First-principles data

* Br6Ca2Mn in C2/m, no. 12, two-dimensional crystal, 1-layer slab: HSE12s electron affinity χ 2.5 eV
* Na3TlI4 in Cmmm: PBEsol Hill-averaged shear modulus GH 7.99 GPa, VRH Young's modulus 20.78 GPa, ν (Hill average) 0.299
* Ti6Cu4InPb5 in Amm2: HSE06 ΔEf 0.0 eV per atom
* HfRuSb in F-43m, no. 216: HSE06 near-Fermi-level density of states (DOS, window half-width ≈ 0.4 eV) 0.879 states/eV per atom
* Y8PtGe3Te4 in R-3m, neutral Te vacancy (site 2 of 2), 32-atom cell, from the pure elements: BEEF-vdW (remark: doubtful: it includes the strain energy of another functional's geometry) formation energy 3.7 eV
* AlCo2CrY2 in C2/m, no. 12: r2SCAN (remark: doubtful: it includes the strain energy of another functional's geometry) ΔE_mix vs. R-3m Y2Cr3Al and R-3m Y2Co3Al -93.03 meV per atom
* Fe4PtNi3 in Pmma, neutral O interstitial, 32-atom cell, from the pure elements: r2SCAN formation energy 0.1 eV
* (100) F3KLi2 surface in I4/mmm, no. 139, film thickness 7.5 Å: HSE06 calculated min. direct gap 7.910 eV
* (001) Ir5Rh4 surface in Immm, no. 71, film thickness 22.8 Å: OFR2 near-Fermi-level density of states (DOS, window half-width ≈ 0.2 eV) 1.147 states/eV per atom
* CuN3C3H4Cl in P-1, no. 2, neutral C self-interstitial (C_i), simulation box of 24 atoms: rVV10 total spin magnetic moment of the cell 2 μB
* cesium manganese bromide (CsMnBr3) in P6_3/mmc, no. 194, (10-10) surface plane, film thickness 13.1 Å: r²SCAN+rVV10 (remark: not the ground state) maximum spin magnetic moment on a single atom 4.601 μB
* Zr6ZnSb2 in P-62m: PET-OMAD-S (machine-learned potential) volume per atom 21 Å3/atom
* C2HfN2Ti3 in P4/mmm, no. 123, neutral vacant N site (Va_N) (next to 2 Hf and 4 Ti), 32 atoms per supercell, pure elements as reference: PET-MAD-S 1.6 (machine-learned potential) formation energy 3.3 eV
* CdS2Zn in I-4m2, no. 119, Te dopant on a S site (Te_S) (next to 2 Cd and 2 Zn), sublattice concentration 1/16: HSE06 calculated widest band gap in the vicinity of the Fermi level 2.019 eV, calculated HOMO-LUMO gap 2.019 eV
* MgLa4N in P-1: r2SCAN cell length a 6.481 Å, b 7.117 Å, lattice parameter c 8.398 Å
* (100) Fe2Si2Zr surface in I4/mmm, no. 139, film thickness 3.8 Å: r2SCAN (remark: doubtful) vacuum work function 4.6 eV
* NbReSe8W2 in Imm2, no. 44, neutral Re-on-W antisite defect (Re_W), 24 atoms per supercell, pure elements as reference: r²SCAN+D3(BJ) formation energy 1.5 eV
* (11-20) PtSbSe surface in P3m1, no. 156, film thickness 15.5 Å: r2SCAN near-Fermi-level density of states (DOS, window half-width ≈ 0.2 eV) 0.309 states/eV per atom
* Fr2Ni3S4 in Fmmm, no. 69: r2SCAN cell length a 5.939 Å, b 10.10 Å, lattice parameter c 15.48 Å
* (100) Cu5Rh2 surface in C2/c, no. 15, film thickness 11.4 Å: HSE06 calculated electronic band gap 0.0 eV
* Al2O9Sr3Ti in P-3m1, no. 164, Zn dopant on an Al site (Zn_Al), sublattice concentration 1/6: r2SCAN near-Fermi-level density of states (DOS, window half-width ≈ 0.4 eV) 0.596 states/eV per atom
* Cd2Se3Zn in Imm2, no. 44: HSE12 calculated min. direct gap 1.955 eV [expt.: Cd2Se3Zn (alloy, P63mc): band gap = 1.99 eV (295 K, photoluminescence)]
* SSe3W6 in Amm2, no. 38: r²SCAN+rVV10 D_calc 12.97 g cm⁻³, average distance from each atom to its closest neighbor 2.586 Å, cell length a 4.269 Å, b 4.270 Å, lattice parameter c 19.27 Å, average distance between S and its 4 nearest neighbours 2.427 Å
* YSi2 in P6/mmm, (10-11) surface, 7.8 Å film: HISS (remark: doubtful) near-Fermi-level density of states (DOS, window half-width ≈ 0.2 eV) 0.265 states/eV per atom
* (100) P3Pd4Sr2 surface in I-4m2, no. 119, film thickness 4.2 Å: HISS (remark: doubtful) vacuum work function 3.9 eV
* NiTi2 in Fd-3m, no. 227: LDA (remark: doubtful: it includes the strain energy of another functional's geometry) ΔEf -0.3 eV per atom [expt.: formation enthalpy = -20 kcal/mol (298 K)]
* Nb8SSe3 in I4mm, no. 107: HSE06+D3(BJ) calculated electronic band gap 0.0 eV
* InGaAlN3 in Cc, Si substituting for N (next to 1 Al, 2 Ga and 1 In), 16.7% Si: r2SCAN (remark: doubtful: the moment doesn't fit the electron count, so bands are partly filled on this k-mesh) calculated HOMO-LUMO gap 0.000 eV
* (100) AtBaH surface in P4/nmm, no. 129, film thickness 14.2 Å: PBEsol electron affinity χ 1.7 eV
* Hf2ZrS2Se4, neutral Hf vacancy in a sheet, 27-atom cell: PBEsol (remark: doubtful: the cell, or its vacuum, may be too small for this result) electron affinity χ 5.8 eV
* Mg6NSi2 in Fm-3m, no. 225, Cd dopant on a Mg site (Cd_Mg), sublattice concentration 1/48: PBEsol substitution energy 0.8 eV
* Co3Ga4 in R-3m, (0001) surface, 19.2 Å film: r²SCAN+rVV10 near-Fermi-level density of states (DOS, window half-width ≈ 0.2 eV) 0.664 states/eV per atom